Relaxed structures from a DFT study of Ir on Ge's site in GeSe2 (I-42d)

They can include metastable forms and reference structures, such as a clean host or a free molecule. Learned potentials proposed many of the starting structures, and made any amorphous part.

A periodic cell (Ge31IrSe64, charge -3), relaxed in r2SCAN+rVV10:
96
Lattice="0 -11.5864 -9.6418 -11.5864 0 -9.6418 11.5864 0 -9.6418" pbc="T T T"
Se -1.502 -10.17 -25.388
Se -4.324 -10.125 -22.875
Se 1.463 -10.137 -22.939
Se -1.439 -7.262 -22.921
Ge -2.86 -11.575 -21.709
Ge 2.91 -11.567 -21.717
Ge -2.841 -5.796 -21.692
Se -7.263 -10.298 -20.56
Se -1.418 -10.142 -20.487
Se 4.321 -10.13 -20.48
Se -4.306 -7.213 -20.485
Se 1.459 -7.222 -20.507
Se -1.396 -4.344 -20.488
Ge -5.739 -11.576 -19.305
Ge 0.039 -11.555 -19.257
Ge 5.823 -11.556 -19.305
Ge 0.012 -5.804 -19.254
Se -10.249 -10.232 -18.353
Se 7.226 -10.038 -18.162
Se -1.286 -1.276 -18.175
Se -4.303 -10.126 -18.089
Se -7.194 -7.256 -18.146
Se -1.421 -7.316 -18.133
Se -4.299 -4.322 -18.104
Se 1.467 -10.137 -18.028
Se 4.355 -7.174 -18.043
Se 1.41 -4.455 -17.933
Ge -0.048 -2.81 -16.962
Ge -5.771 -8.69 -16.91
Ge 5.739 -8.719 -16.842
Ge 0.079 -8.614 -16.812
Se -7.262 -10.129 -15.753
Se -10.176 -7.341 -15.775
Se -7.208 -4.36 -15.779
Se 1.51 -1.444 -15.763
Se -4.325 -7.252 -15.706
Se 1.565 -7.263 -15.669
Se 7.267 -7.261 -15.71
Se -1.393 -4.295 -15.654
Se -4.319 -1.439 -15.691
Se -1.378 -10.098 -15.649
Se 4.368 -10.073 -15.578
Se 4.432 -4.306 -15.649
Ge -8.703 -8.694 -14.531
Ge -2.882 -8.695 -14.48
Ge 8.699 -8.707 -14.504
Ge -8.621 -2.932 -14.522
Ge -2.87 -2.885 -14.495
Ge 2.921 -2.856 -14.509
Ge 2.759 -8.846 -14.103
Se -4.365 -10.15 -13.369
Se 4.376 -7.066 -13.421
Se -7.213 -1.416 -13.425
Se -7.258 -7.256 -13.304
Se -1.454 -7.204 -13.318
Se -10.084 -4.371 -13.331
Se 7.302 -4.365 -13.263
Se -4.322 -4.299 -13.254
Se -1.433 -1.435 -13.283
Se 4.359 -1.414 -13.278
Se 1.507 -4.264 -13.24
Se 0.954 -10.692 -12.281
Ge -8.672 -5.796 -12.07
Ge -2.888 -5.784 -12.085
Ge 2.982 -5.758 -12.105
Ge -2.918 -11.464 -11.991
Ge -8.72 -0.399 -11.858
Se 7.16 -1.417 -10.955
Se -4.323 -7.229 -10.87
Se 1.516 -7.229 -10.905
Se -7.221 -4.355 -10.866
Se -1.408 -4.371 -10.888
Se 1.452 -1.41 -10.865
Se 4.351 -4.308 -10.794
Se -4.268 -1.439 -10.834
Se -1.749 -10.077 -10.569
Se -9.765 -1.842 -10.36
Ge 0.033 -5.834 -9.686
Ge 5.83 -5.759 -9.663
Ge -5.776 -5.8 -9.644
Se -4.297 -4.361 -8.459
Se 1.436 -4.328 -8.483
Se -1.427 -7.182 -8.414
Se -7.118 -1.449 -8.402
Se -1.417 -1.436 -8.444
Se 4.39 -1.407 -8.431
Ge -0.001 -8.829 -7.391
Ge 5.838 -2.876 -7.271
Ge -5.682 -2.888 -7.203
Ge 0.008 -2.897 -7.238
Se 1.496 -1.483 -6.059
Se -1.432 -4.295 -5.985
Se -4.256 -1.449 -5.978
Ge -2.813 -2.833 -4.7
Se -1.385 -1.346 -3.5
Ir 0.138 -0.091 -0.531

A periodic cell (Ge31IrSe64, charge -2, atomic moments summing to 0.7 μB), relaxed in r2SCAN+rVV10:
96
Lattice="0 -11.5864 -9.6418 -11.5864 0 -9.6418 11.5864 0 -9.6418" pbc="T T T"
Se -1.472 -10.128 -25.371
Se -4.315 -10.142 -22.879
Se 1.472 -10.128 -22.936
Se -1.427 -7.258 -22.912
Ge 2.907 -11.562 -21.703
Ge -2.832 -5.797 -21.683
Se -7.197 -10.303 -20.538
Se -1.423 -10.147 -20.491
Se 4.317 -10.118 -20.47
Se -4.31 -7.225 -20.51
Se 1.478 -7.233 -20.504
Se -1.377 -4.356 -20.479
Ge 0.034 -11.558 -19.26
Ge 5.808 -11.545 -19.287
Ge 0.028 -5.823 -19.253
Se -10.207 -10.163 -18.259
Se -1.203 -1.26 -18.281
Se -7.201 -7.282 -18.166
Se -4.277 -10.113 -18.079
Se 7.205 -10.046 -18.105
Se -1.428 -7.317 -18.136
Se -4.312 -4.343 -18.133
Se 1.46 -10.134 -18.034
Se 4.357 -7.173 -18.024
Se 1.445 -4.482 -17.935
Ge 0.007 -2.808 -16.999
Ge -5.77 -8.693 -16.909
Ge 5.721 -8.71 -16.801
Ge 0.049 -8.638 -16.82
Se -7.195 -4.369 -15.781
Se 1.52 -1.442 -15.755
Se -7.261 -10.121 -15.736
Se -10.15 -7.277 -15.728
Se 7.24 -7.26 -15.654
Se -4.329 -7.25 -15.703
Se -1.393 -4.27 -15.73
Se -4.299 -1.44 -15.742
Se -1.38 -10.103 -15.612
Se 4.335 -10.095 -15.555
Se 1.524 -7.276 -15.646
Se 4.421 -4.324 -15.616
Ge -8.69 -8.673 -14.51
Ge -2.882 -8.676 -14.463
Ge 8.7 -8.698 -14.478
Ge -8.596 -2.939 -14.515
Ge -2.861 -2.879 -14.526
Ge 2.915 -2.867 -14.486
Ge 2.687 -8.876 -14.144
Se -7.138 -1.451 -13.424
Se -4.341 -10.13 -13.316
Se -7.237 -7.24 -13.291
Se -1.451 -7.171 -13.322
Se 4.302 -7.189 -13.336
Se -10.061 -4.335 -13.28
Se -4.317 -4.289 -13.286
Se -1.423 -1.434 -13.308
Se 4.347 -1.423 -13.259
Se 1.481 -4.284 -13.247
Se 7.319 -4.337 -13.226
Se 1.043 -10.724 -12.318
Ge -2.891 -5.76 -12.086
Ge 2.936 -5.776 -12.087
Ge -2.851 -0.006 -12.071
Ge -2.888 -11.452 -11.956
Ge -8.652 -5.791 -12.049
Ge -8.596 -0.41 -11.859
Se -4.315 -7.213 -10.865
Se 1.455 -7.201 -10.879
Se -1.432 -4.327 -10.884
Se 1.449 -1.413 -10.862
Se 7.184 -1.391 -10.916
Se -7.191 -4.356 -10.849
Se 4.341 -4.332 -10.825
Se -4.249 -1.462 -10.83
Se -1.692 -10.045 -10.553
Se -9.721 -1.797 -10.359
Ir 0.268 -11.571 -10.149
Ge 0.002 -5.774 -9.665
Ge 5.818 -5.783 -9.684
Ge -5.758 -5.798 -9.615
Ge -5.688 -0.011 -9.629
Se 1.436 -4.309 -8.461
Se -1.446 -7.143 -8.396
Se -4.285 -4.362 -8.419
Se -7.091 -1.444 -8.361
Se -1.413 -1.425 -8.418
Se 4.379 -1.424 -8.445
Ge -0.005 -8.728 -7.338
Ge 5.839 -2.886 -7.294
Ge -5.678 -2.91 -7.161
Ge 0.024 -2.868 -7.208
Se 1.528 -1.466 -6.03
Se -1.403 -4.278 -5.949
Se -4.264 -1.447 -5.95
Ge -2.808 -2.826 -4.692
Se -1.393 -1.361 -3.475

A periodic cell (Ge31IrSe64, atomic moments summing to 0.7 μB), relaxed in r2SCAN+rVV10:
96
Lattice="0 -11.5864 -9.6418 -11.5864 0 -9.6418 11.5864 0 -9.6418" pbc="T T T"
Se -1.462 -10.125 -25.339
Ge -2.894 -8.696 -24.105
Se -4.33 -10.14 -22.891
Se 1.451 -10.131 -22.912
Se -1.453 -7.241 -22.912
Ge 2.885 -11.578 -21.697
Ge -2.879 -5.789 -21.695
Se -7.226 -10.172 -20.484
Se -1.447 -10.149 -20.488
Se 4.314 -10.132 -20.479
Se -4.341 -7.224 -20.508
Se 1.456 -7.242 -20.503
Se -1.423 -4.36 -20.483
Ge 0 -11.585 -19.279
Ge 5.756 -11.577 -19.277
Ge 0.019 -5.809 -19.28
Ge 5.792 -5.793 -19.268
Se -10.233 -10.153 -18.194
Se -1.358 -1.428 -18.188
Se -4.343 -10.123 -18.08
Se 1.436 -10.14 -18.068
Se 7.197 -10.145 -18.053
Se -7.235 -7.236 -18.112
Se -1.428 -7.249 -18.076
Se 4.346 -7.234 -18.06
Se 1.464 -4.375 -18.067
Se -4.354 -4.335 -18.116
Ge -5.806 -8.685 -16.895
Ge -0.006 -8.702 -16.856
Ge 0.007 -2.909 -16.899
Ge 5.766 -8.689 -16.842
Ge 5.815 -2.897 -16.844
Se -7.29 -10.121 -15.724
Se -1.469 -10.13 -15.66
Se -10.151 -7.241 -15.678
Se -4.372 -7.236 -15.688
Se -7.222 -4.345 -15.691
Se -1.449 -4.346 -15.688
Se 4.349 -4.329 -15.653
Se -4.304 -1.461 -15.716
Se 1.455 -1.459 -15.696
Se 4.328 -10.145 -15.644
Se 1.431 -7.282 -15.619
Se 7.226 -7.255 -15.647
Ge -8.702 -8.679 -14.478
Ge -2.932 -8.682 -14.478
Ge -8.656 -2.899 -14.475
Ge -2.886 -2.903 -14.479
Ge 2.892 -2.885 -14.463
Ge 2.866 -8.739 -14.418
Se -4.405 -10.121 -13.315
Se -1.485 -7.258 -13.253
Se -7.251 -7.242 -13.271
Se -4.337 -4.337 -13.268
Se 1.45 -4.337 -13.264
Se -7.187 -1.457 -13.313
Se -1.452 -1.447 -13.275
Se 4.328 -1.437 -13.254
Se 1.463 -10.202 -13.178
Se 4.304 -7.268 -13.238
Se -10.103 -4.32 -13.246
Se 7.281 -4.312 -13.234
Ge -2.911 -5.79 -12.051
Ge 2.876 -5.795 -12.054
Ge -2.888 -0.006 -12.055
Ge -2.961 -11.497 -12.03
Ge -8.679 -5.794 -12.05
Ge -8.632 -0.083 -12.028
Se 4.329 -4.354 -10.865
Se -1.463 -4.342 -10.857
Se 1.44 -1.435 -10.852
Se -4.357 -7.23 -10.844
Se 1.418 -7.222 -10.843
Se -7.236 -4.354 -10.839
Se -4.323 -1.449 -10.84
Se 7.216 -1.408 -10.846
Se -1.613 -10.055 -10.694
Se -9.988 -1.519 -10.696
Ir -0.007 -11.581 -9.827
Ge 5.791 -5.786 -9.669
Ge -0.019 -5.771 -9.638
Ge -5.762 -0.003 -9.636
Se -1.464 -7.2 -8.42
Se -4.35 -4.348 -8.422
Se 1.43 -4.329 -8.438
Se 4.337 -1.454 -8.432
Se -7.201 -1.435 -8.408
Se -1.435 -1.441 -8.421
Ge -0.012 -8.676 -7.258
Ge 5.801 -2.895 -7.251
Ge 0.005 -2.883 -7.213
Se -1.437 -4.301 -5.98
Se 1.462 -1.454 -6.012
Se -4.334 -1.441 -6.003
Ge -2.868 -2.844 -4.776
Se -1.467 -1.376 -3.538

A periodic cell (Ge31IrSe64, charge +2, atomic moments summing to 0.7 μB), relaxed in r2SCAN+rVV10:
96
Lattice="0 -11.5864 -9.6418 -11.5864 0 -9.6418 11.5864 0 -9.6418" pbc="T T T"
Se -1.421 -10.119 -25.244
Ge -2.914 -8.675 -24.071
Ge 2.891 -8.682 -24.086
Se -4.341 -10.161 -22.906
Se 1.453 -10.125 -22.88
Se -1.459 -7.234 -22.884
Ge 2.895 -11.585 -21.681
Ge 2.896 -5.787 -21.679
Se -1.454 -10.15 -20.486
Se 4.369 -10.147 -20.499
Se -4.341 -7.231 -20.492
Se 1.455 -7.236 -20.486
Se -1.428 -4.343 -20.497
Se -7.305 -10.139 -20.42
Ge 0.003 -5.801 -19.292
Ge 5.793 -5.793 -19.268
Se -10.185 -10.188 -18.078
Se 7.243 -10.16 -18.062
Se -4.359 -10.135 -18.082
Se 1.435 -10.135 -18.074
Se -7.236 -7.234 -18.082
Se -1.438 -7.214 -18.058
Se 4.359 -7.248 -18.07
Se -4.354 -4.349 -18.084
Se 1.453 -4.289 -18.143
Se -1.402 -1.408 -18.075
Ge -5.806 -8.695 -16.883
Ge -0.007 -8.693 -16.872
Ge 5.803 -8.687 -16.87
Ge 5.778 -2.9 -16.873
Ge 11.551 -8.636 -16.812
Ge 0.033 -2.962 -16.809
Se -7.305 -10.13 -15.712
Se -1.47 -10.139 -15.684
Se 4.343 -10.132 -15.684
Se -4.382 -7.253 -15.652
Se -10.122 -7.223 -15.668
Se 7.251 -7.249 -15.669
Se -1.47 -4.378 -15.672
Se 4.331 -4.34 -15.673
Se -4.284 -1.461 -15.703
Se 1.415 -7.247 -15.643
Se -7.208 -4.336 -15.649
Se 1.416 -1.471 -15.602
Ge -2.914 -8.7 -14.481
Ge 2.91 -8.675 -14.489
Ge 8.67 -2.907 -14.485
Ge -2.889 -2.913 -14.445
Ge 2.91 -2.916 -14.43
Se 1.47 -10.163 -13.307
Se -7.252 -7.208 -13.28
Se -4.335 -4.381 -13.277
Se 4.336 -1.426 -13.268
Se -4.381 -10.106 -13.244
Se -1.468 -7.304 -13.213
Se 4.334 -7.254 -13.245
Se 1.455 -4.351 -13.236
Se -10.123 -4.283 -13.209
Se 7.245 -4.329 -13.242
Se -7.215 -1.476 -13.245
Se -1.454 -1.466 -13.24
Ge 2.954 -11.559 -12.109
Ge 8.622 -0.026 -12.109
Ge -2.898 -5.804 -12.035
Ge 2.898 -5.807 -12.041
Ge 8.682 -5.782 -12.046
Ge -2.897 -0.007 -12.043
Se 1.423 -7.25 -10.853
Se -4.378 -1.443 -10.867
Se -1.416 -10.181 -10.832
Se -4.352 -7.235 -10.836
Se -7.237 -4.354 -10.839
Se -1.457 -4.359 -10.834
Se 4.332 -4.358 -10.841
Se -10.186 -1.403 -10.839
Se 1.45 -1.442 -10.844
Se 7.293 -1.448 -10.782
Ge 5.793 -5.794 -9.654
Ge -0.002 -5.793 -9.64
Ge -5.792 -0.003 -9.633
Ge 0 -0.001 -9.64
Ge 5.786 -0.001 -9.627
Ir 11.581 0 -9.641
Se -1.458 -7.299 -8.492
Se 1.436 -4.373 -8.412
Se -4.362 -4.335 -8.431
Se 4.353 -1.452 -8.429
Se -7.251 -1.427 -8.422
Se -1.438 -1.45 -8.431
Ge 0.003 -2.895 -7.23
Ge 5.804 -2.893 -7.236
Se -1.426 -4.335 -6.003
Se -4.355 -1.456 -6.038
Se 1.461 -1.45 -6.035
Ge 2.909 -2.889 -4.837
Se -1.476 -1.414 -3.669

A periodic cell (Ge31IrSe64, charge -5), relaxed in r2SCAN+rVV10:
96
Lattice="0 -11.5864 -9.6418 -11.5864 0 -9.6418 11.5864 0 -9.6418" pbc="T T T"
Se -1.296 -10.185 -25.373
Se -4.306 -10.131 -23.006
Se -1.457 -7.308 -22.984
Se 1.605 -10.121 -22.887
Ge -2.939 -11.579 -21.721
Se -7.204 -10.151 -20.598
Se -1.436 -10.152 -20.569
Se 1.333 -7.133 -20.593
Se 4.348 -10.163 -20.459
Se -4.346 -7.277 -20.538
Se -1.555 -4.392 -20.535
Ge -5.868 -11.57 -19.264
Ge -0.074 -5.77 -19.286
Ir -0.081 -0.133 -18.746
Se -1.899 -1.745 -18.541
Se -10.007 -9.898 -18.323
Se 4.44 -7.249 -18.304
Se 1.459 -10.118 -18.229
Se -4.378 -10.123 -18.088
Se -1.471 -7.303 -18.122
Se -7.192 -7.231 -18.052
Se -4.347 -4.394 -18.06
Se 7.273 -10.277 -18.037
Se 1.149 -4.251 -17.972
Ge 5.773 -8.672 -17.059
Ge 0.038 -8.707 -16.954
Ge -0.524 -2.815 -16.998
Ge -11.342 -8.695 -16.874
Ge -5.797 -2.95 -16.855
Ge -5.737 -8.646 -16.824
Se 0.848 -0.947 -16.604
Se -1.398 -10.164 -15.767
Se 1.52 -7.281 -15.792
Se 7.28 -7.292 -15.828
Se 4.404 -10.138 -15.741
Se -4.233 -7.239 -15.67
Se 4.461 -4.356 -15.643
Se -7.288 -4.333 -15.647
Se -7.14 -10.008 -15.502
Se -10.079 -7.188 -15.515
Se -1.477 -4.381 -15.455
Se -4.409 -1.593 -15.501
Ge 2.746 -2.749 -14.829
Ge 8.744 -8.735 -14.646
Ge -2.778 -8.716 -14.495
Ge 2.924 -8.743 -14.519
Ge -8.564 -8.529 -14.298
Ge -3.031 -3.09 -14.259
Se -4.186 -10.217 -13.372
Se -1.303 -7.229 -13.422
Se 1.562 -4.395 -13.357
Se 7.278 -4.422 -13.401
Se -10.243 -4.329 -13.429
Se 4.364 -7.294 -13.312
Se 4.383 -1.564 -13.308
Se -7.383 -1.356 -13.28
Se 1.431 -10.058 -13.212
Se -1.55 -1.534 -13.211
Se -7.211 -7.082 -12.968
Se -4.382 -4.516 -12.921
Ge 8.688 -5.858 -12.151
Ge 2.909 -5.808 -12.129
Ge 3.055 -0.069 -12.144
Ge -2.72 -11.541 -12.034
Ge -8.789 -5.522 -11.953
Ge -2.77 -6.065 -11.941
Ge -8.86 -0.03 -11.93
Se 7.17 -1.395 -11.118
Se 1.469 -1.451 -10.994
Se -1.278 -4.483 -10.933
Se 4.434 -4.381 -10.944
Se -1.193 -10.312 -10.79
Se 1.642 -7.297 -10.761
Se -4.37 -1.403 -10.815
Se -3.813 -7.59 -10.605
Se -7.797 -3.993 -10.586
Se -10.196 -1.372 -10.53
Ge -5.772 -5.812 -10.226
Ge 0.044 -0.024 -9.766
Ge 5.812 -5.815 -9.683
Ge 5.855 -0.035 -9.719
Ge 0.114 -5.872 -9.642
Se -4.392 -4.364 -8.688
Se -1.404 -1.469 -8.564
Se 1.509 -4.325 -8.49
Se 4.423 -1.497 -8.49
Se -1.288 -7.205 -8.288
Se -7.228 -1.411 -8.331
Ge -5.739 -3.041 -7.336
Ge 0.026 -2.904 -7.322
Se 1.46 -1.423 -6.153
Se -1.446 -4.339 -6.15
Se -4.317 -1.517 -6.113
Ge -2.859 -2.891 -4.886
Ge 2.834 -2.847 -4.841
Se -1.401 -1.548 -3.593

A periodic cell (Ge31IrSe64, charge -4, atomic moments summing to 0.7 μB), relaxed in r2SCAN+rVV10:
96
Lattice="0 -11.5864 -9.6418 -11.5864 0 -9.6418 11.5864 0 -9.6418" pbc="T T T"
Se -1.52 -10.182 -25.465
Se 1.421 -10.141 -22.961
Se -4.329 -10.138 -22.918
Se -1.467 -7.315 -22.91
Ge -2.874 -11.576 -21.726
Ge 2.847 -11.573 -21.717
Ge 8.643 -11.311 -21.5
Se -7.153 -10.245 -20.558
Se -1.437 -10.152 -20.489
Se 4.248 -10.129 -20.477
Se 1.42 -7.224 -20.512
Se -1.486 -4.386 -20.529
Se -4.339 -7.267 -20.432
Ge -5.716 -11.58 -19.281
Ge 5.721 -11.574 -19.292
Ge -0.05 -5.806 -19.282
Ge -0.009 -11.579 -19.237
Se -10.283 -10.3 -18.396
Se -1.399 -1.325 -18.266
Se 7.133 -10.062 -18.16
Se -7.227 -7.251 -18.11
Se -1.465 -7.33 -18.135
Se 4.318 -7.159 -18.065
Se -4.343 -4.313 -18.106
Se -4.296 -10.148 -18.018
Se 1.424 -10.141 -18.029
Se 1.36 -4.423 -18.012
Ge -0.089 -2.767 -17.038
Ge -5.79 -8.695 -16.9
Ge 5.686 -8.707 -16.848
Ge 0.041 -8.619 -16.81
Se -10.211 -7.37 -15.776
Se 1.48 -1.427 -15.812
Se -7.259 -10.143 -15.729
Se 7.241 -7.281 -15.722
Se -4.346 -7.238 -15.714
Se 1.517 -7.241 -15.68
Se -7.254 -4.336 -15.719
Se -1.396 -4.266 -15.689
Se 4.373 -4.281 -15.7
Se -4.356 -1.445 -15.699
Se -1.408 -10.09 -15.619
Se 4.32 -10.064 -15.578
Ge 8.705 -8.731 -14.55
Ge -8.725 -8.706 -14.54
Ge -2.918 -8.679 -14.471
Ge -2.882 -2.879 -14.52
Ge 2.876 -2.847 -14.543
Ge 2.729 -8.811 -14.12
Ge 8.867 -2.79 -14.097
Se -4.38 -10.177 -13.408
Se 4.356 -7.059 -13.417
Se 7.259 -4.493 -13.355
Se -10.126 -4.406 -13.357
Se -7.246 -1.368 -13.404
Se -7.292 -7.274 -13.289
Se -1.475 -7.186 -13.326
Se -4.318 -4.299 -13.268
Se -1.448 -1.421 -13.319
Se 4.3 -1.413 -13.278
Se 1.482 -4.259 -13.247
Se 1.076 -10.44 -12.273
Ge 8.653 -5.858 -12.085
Ge -8.709 -5.798 -12.077
Ge -2.889 -5.77 -12.07
Ge 2.965 -5.742 -12.106
Ge -8.705 -0.273 -11.833
Se -4.346 -7.209 -10.876
Se 1.492 -7.201 -10.903
Se -7.256 -4.351 -10.883
Se -1.427 -4.347 -10.866
Se 1.406 -1.429 -10.858
Se 7.131 -1.354 -10.937
Se 4.336 -4.313 -10.785
Se -4.251 -1.44 -10.828
Se -1.813 -9.905 -10.442
Se -9.784 -1.768 -10.444
Ge 0.053 -5.779 -9.663
Ge 5.8 -5.781 -9.655
Ge -5.796 -5.774 -9.645
Se 1.445 -4.248 -8.492
Se -7.123 -1.484 -8.459
Se -1.381 -7.136 -8.378
Se -4.313 -4.377 -8.433
Se -1.45 -1.44 -8.396
Se 4.308 -1.428 -8.394
Ge 0.025 -8.865 -7.454
Ge 5.786 -2.884 -7.258
Ge -5.668 -2.854 -7.175
Ge -0.043 -2.933 -7.177
Se -1.5 -4.314 -5.999
Se 1.401 -1.472 -5.98
Se -4.283 -1.498 -5.88
Ge 2.914 -2.891 -4.83
Se -1.091 -1.077 -2.805
Ir -0.054 -0.1 -0.713

A periodic cell (Ge15IrSe32, charge -1), relaxed in r2SCAN+rVV10 with forces of up to 0.20 eV/Å left:
48
Lattice="-11.5864 0 0 0 -11.5864 0 -5.7932 -5.7932 9.6418" pbc="T T T"
Ge -5.786 -11.584 0.007
Ge -5.792 -5.798 0.008
Se -10.238 -10.219 1.044
Se -1.356 -1.335 1.069
Se -7.242 -7.251 1.203
Se -1.45 -7.196 1.233
Se -10.155 -4.378 1.226
Se -4.339 -4.349 1.198
Se -7.202 -1.451 1.237
Se -4.375 -10.146 1.261
Ge -11.559 -8.719 2.329
Ge -11.634 -2.865 2.332
Ge -5.823 -8.699 2.444
Ge -5.755 -2.894 2.435
Se -10.121 -13.033 3.52
Se -13.036 -10.144 3.545
Se -4.286 -13.073 3.65
Se -10.146 -7.265 3.599
Se -4.354 -7.269 3.631
Se -13.034 -4.329 3.611
Se -7.212 -4.327 3.631
Se -7.305 -10.106 3.656
Ge -14.441 -8.709 4.792
Ge -8.72 -2.878 4.776
Ge -8.696 -8.628 4.878
Ge -14.48 -2.958 4.888
Se -12.988 -7.247 5.941
Se -10.193 -4.343 5.91
Se -7.271 -13.052 6.023
Se -4.31 -10.129 6.019
Se -13.034 -13.06 6.063
Se -10.133 -10.116 6.058
Se -7.27 -7.155 6.09
Se -4.316 -4.422 6.111
Ge -14.484 -11.598 7.234
Ge -8.685 -11.581 7.23
Ge -14.448 -5.931 7.288
Ge -8.733 -5.642 7.257
Se -13.009 -15.973 8.407
Se -15.952 -13.036 8.416
Se -7.218 -10.142 8.413
Se -10.14 -7.19 8.406
Se -10.118 -13.023 8.456
Se -13.05 -10.156 8.46
Se -7.501 -15.775 8.64
Se -15.676 -7.361 8.695
Ir -5.814 -5.776 9.322
Ge -5.795 -11.589 9.637

A periodic cell (Ge31IrSe64, charge -1), relaxed in r2SCAN+rVV10:
96
Lattice="0 -11.5864 -9.6418 -11.5864 0 -9.6418 11.5864 0 -9.6418" pbc="T T T"
Se -1.49 -10.115 -25.386
Se -4.33 -10.142 -22.883
Se 1.446 -10.14 -22.949
Se -1.448 -7.248 -22.928
Ge 2.884 -11.563 -21.715
Ge -2.85 -5.791 -21.692
Se -7.196 -10.221 -20.518
Se -1.442 -10.156 -20.508
Se 4.293 -10.111 -20.482
Se 1.468 -7.256 -20.543
Se -4.336 -7.225 -20.532
Se -1.389 -4.368 -20.482
Ge 0.002 -11.584 -19.289
Ge 5.755 -11.546 -19.285
Ge 0.055 -5.824 -19.29
Ge 5.795 -5.79 -19.267
Se -10.31 -10.213 -18.253
Se -1.272 -1.367 -18.253
Se -7.238 -7.257 -18.163
Se -4.348 -4.319 -18.164
Se -4.337 -10.138 -18.095
Se 1.434 -10.141 -18.07
Se 7.162 -10.083 -18.054
Se -1.413 -7.265 -18.106
Se 4.321 -7.2 -18.048
Se 1.502 -4.456 -18.026
Ge 0.033 -2.887 -16.986
Ge -5.812 -8.696 -16.931
Ge -0.011 -8.709 -16.853
Ge 5.716 -8.672 -16.813
Se -7.299 -10.127 -15.761
Se -4.289 -1.454 -15.755
Se -1.481 -10.123 -15.657
Se -10.169 -7.266 -15.722
Se -4.371 -7.233 -15.747
Se -7.218 -4.346 -15.746
Se -1.417 -4.314 -15.726
Se 1.491 -1.466 -15.743
Se 4.301 -10.145 -15.605
Se 1.425 -7.317 -15.582
Se 7.183 -7.25 -15.603
Se 4.403 -4.33 -15.61
Ge -8.713 -8.682 -14.52
Ge -2.953 -8.666 -14.494
Ge 8.685 -8.704 -14.476
Ge -8.634 -2.915 -14.49
Ge -2.87 -2.899 -14.52
Ge 2.906 -2.875 -14.478
Ge 2.82 -8.786 -14.345
Se -4.424 -10.11 -13.35
Se -7.244 -7.263 -13.303
Se -1.501 -7.23 -13.29
Se -10.085 -4.349 -13.283
Se -4.34 -4.315 -13.3
Se 1.45 -4.328 -13.287
Se -7.166 -1.467 -13.348
Se -1.443 -1.438 -13.312
Se 4.27 -7.287 -13.209
Se 7.317 -4.287 -13.205
Se 4.335 -1.434 -13.246
Se 1.436 -10.266 -13.097
Ge -8.658 -5.805 -12.075
Ge -2.927 -5.778 -12.076
Ge 2.85 -5.787 -12.05
Ge -2.881 -0.019 -12.074
Ge -2.954 -11.398 -11.99
Ge -8.634 -0.179 -11.987
Se -4.357 -7.225 -10.854
Se -7.23 -4.357 -10.851
Se 4.333 -4.352 -10.885
Se -1.47 -4.327 -10.899
Se 1.443 -1.426 -10.869
Se 7.197 -1.356 -10.877
Se 1.388 -7.212 -10.845
Se -4.294 -1.47 -10.845
Se -1.715 -9.976 -10.602
Se -9.875 -1.597 -10.602
Ir -0.003 -11.579 -10.029
Ge 5.794 -5.788 -9.693
Ge -0.053 -5.756 -9.648
Ge -5.751 -0.033 -9.646
Se 1.415 -4.314 -8.466
Se -1.498 -7.125 -8.38
Se -4.319 -4.377 -8.412
Se -7.159 -1.494 -8.414
Se -1.432 -1.437 -8.426
Se 4.339 -1.437 -8.447
Ge -0.029 -8.696 -7.342
Ge 5.811 -2.884 -7.285
Ge -5.715 -2.907 -7.175
Ge 0.013 -2.873 -7.211
Se 1.478 -1.458 -6.009
Se -4.302 -1.435 -5.964
Se -1.427 -4.264 -5.943
Ge -2.819 -2.793 -4.704
Se -1.437 -1.306 -3.461

A periodic cell (Ge15IrSe32, charge -1), relaxed in r2SCAN+rVV10 with forces of up to 0.19 eV/Å left:
48
Lattice="-11.5864 0 0 0 -11.5864 0 -5.7932 -5.7932 9.6418" pbc="T T T"
Ge -5.746 -11.545 0.008
Ir -11.607 -11.741 0.404
Se -10.096 -9.892 0.939
Se -1.657 -1.753 1.087
Se -4.306 -10.122 1.241
Se -7.198 -7.227 1.202
Se -10.2 -4.366 1.226
Se -4.343 -4.329 1.184
Se -7.203 -1.401 1.207
Se -1.437 -7.203 1.261
Ge -11.486 -8.66 2.376
Ge -5.75 -8.654 2.418
Ge -11.753 -3.008 2.42
Ge -5.776 -2.874 2.393
Se -10.238 -13.086 3.505
Se -4.299 -13.073 3.621
Se -12.948 -10.114 3.603
Se -7.22 -10.066 3.626
Se -4.269 -7.223 3.592
Se -7.231 -4.312 3.587
Se -10.122 -7.183 3.666
Se -13.01 -4.442 3.833
Ge -14.413 -8.677 4.798
Ge -8.658 -8.615 4.844
Ge -8.702 -2.86 4.761
Ge -14.499 -2.942 4.895
Se -13.055 -12.991 6.005
Se -7.248 -13.001 5.951
Se -10.103 -10.109 6.002
Se -4.322 -10.072 6.004
Se -13.029 -7.241 6.067
Se -7.197 -7.232 6.096
Se -10.021 -4.286 6.105
Se -4.35 -4.333 6.151
Ge -8.676 -11.575 7.19
Ge -14.493 -11.543 7.215
Ge -14.475 -5.803 7.339
Ge -8.563 -5.733 7.344
Se -12.943 -15.9 8.416
Se -15.875 -13.026 8.443
Se -10.128 -13 8.414
Se -7.181 -10.179 8.376
Se -13.033 -10.115 8.438
Se -10.127 -7.191 8.407
Se -15.98 -7.136 8.609
Se -7.065 -16.054 8.666
Ge -17.374 -11.628 9.64
Ge -11.578 -11.561 9.622
